formula & symmetry & case & functional & remark & result & measured \\
\hline
TaSi3C2Ge2 & P3m1 & - & GFN1-xTB (tight binding) & - & lowest optical phonon frequency at Γ (imaginary shown as negative) 43.48 cm^-1 & - \\
ordered Ta$_{0.6}$Nb$_{0.4}$C & Cm & +0.5% uniaxial strain along [001] & GGA-PBEsol & - & lattice parameter along the a axis 12.56 angstrom; unit-cell edge length b 3.024 angstrom; c 5.995 angstrom; mass per unit volume 11.54 g/cc; mean nearest-neighbour distance 2.251 angstrom; minimum first-shell coordination distance d$_{min}$ of Ta 2.242 angstrom & - \\
chalcopyrite zinc germanium phosphide & - & +1.5% uniaxial strain along [001], other dimensions held & optB88-vdW & - & harmonic average of the effective mass of holes over crystal directions 0.155 mₑ & unstrained ZnGeP2 (chalcopyrite, I-42d): hole mass 0.5 m_e \\
Nb$_3$TiO$_8$ & Cmmm & - & GGA-PBEsol & - & electronic DOS in a window of about ±0.4 eV centered on the Fermi energy 0.524 states/eV per atom & - \\
HfTiZr$_2$O$_8$ & I-42m & - & r²SCAN & - & cell volume per atom 11 Å³/atom & - \\
KLuZr$_2$O$_6$ & Pmm2 & - & PBE0@PBE & - & calculated minimum direct band gap 6.333 eV & - \\
ordered Mg$_{0.25}$Zn$_{0.75}$O & Amm2 & -1.2% biaxial strain in the (010) plane & SCAN & - & harmonic average of the effective mass of holes over crystal directions 0.711 mₑ & - \\
RuCoNi$_2$Si$_8$ & Cm & - & GGA-PBE & - & electronic DOS in a window of about ±0.4 eV centered on the Fermi energy 0.272 states/eV per atom & - \\
BiSbSeTe$_2$ & - & 2D form, +1% biaxial strain in its plane & PET-OMAD-S (machine-learned potential) & - & E(ε) − E(0) 1.191 meV atom⁻¹; mean normal membrane stress (tension positive) 0.608 N/m & - \\
Ni$_3$Ag$_2$CuSn$_2$ & Pmm2 & - & GGA-PBEsol & - & electronic DOS in a window of about ±0.2 eV centered on the Fermi energy 0.511 states/eV per atom & - \\
FeCoB$_2$ & P2$_1$/m & - & PET-OMat-S (machine-learned potential) & - & G$_H$ 144.2 GPa; E$_{Hill}$ 369.2 GPa & - \\
tetragonal thallium indium ditelluride & - & - & DFT-LDA & - & harmonic average of the effective mass of holes over crystal directions 0.428 mₑ & - \\
SiO2 & P212121 & +1.5% biaxial strain in the (100) plane & PET-OMAD-S (machine-learned potential) & - & cell volume per atom 15 Å³/atom & unstrained SiO2 (P212121): volume 15.57 Å³/atom (diffraction) \\
MgCo$_6$Ge$_3$Si$_3$ & P-6m2 & at 1.5 GPa & optB88-vdW & - & electronic DOS in a window of about ±0.4 eV centered on the Fermi energy 0.513 states/eV per atom & - \\
ZrSSe & - & sheet, +1.6% biaxial strain in its plane & WC+SOC & - & harmonic average of the effective mass of holes over crystal directions 0.188 mₑ & - \\
cubic aluminum fluoride & - & started as R32 & GGA-PBE & without LO-TO splitting & ω$_{max}$(Γ) 627 cm^-1 & - \\
BaSrZr$_2$O$_6$ & Amm2 & on the lattice of BaSrTi2O6 & GGA-PBEsol & without LO-TO splitting & ω$_{max}$(Γ) 905 cm^-1 & - \\
Lu6ZnInC2 & P4/mmm & +1.5% shear strain between [001] and [110] & GGA-PBEsol & - & electronic DOS in a window of about ±0.2 eV centered on the Fermi energy 0.693 states/eV per atom; E(ε) − E(0) 0.907 meV atom⁻¹; τ$_{shear}$ 0.936 GPa & - \\
Ba$_2$ZrTiO$_6$ & P4/mmm & - & optB88-vdW & doubtful & effective mass of electrons 0.71 mₑ & - \\
GaCo$_6$InN$_2$ & P4/mmm & - & PET-OMat-S (machine-learned potential) & - & G$_H$ 85.00 GPa; E$_{Hill}$ 221.4 GPa; c$_{11}$ 320.0 GPa; c$_{12}$ 116.6 GPa; c$_{13}$ 119.2 GPa; c$_{33}$ 333.7 GPa & - \\
orthorhombic dicalcium silicide & - & -3% uniaxial strain along [010], other dimensions held & r²SCAN & - & E(ε) − E(0) 6.506 meV atom⁻¹; stress along the uniaxial loading direction (positive for tension) -2.496 GPa & - \\
Hf$_3$CN$_2$ & P2$_1$/m & - & SCAN & doubtful: it includes the strain energy of another functional's geometry & enthalpy of formation -1.7 eV/atom & - \\
NaScZn4N4 & P2/m & - & GGA-PBEsol & without LO-TO splitting & ω$_{max}$(Γ) 585 cm^-1 & - \\
Sc3Al2N5 & C2/m & -3% biaxial strain in the (100) plane & GGA-PBEsol & - & cell volume per atom 10 Å³/atom & - \\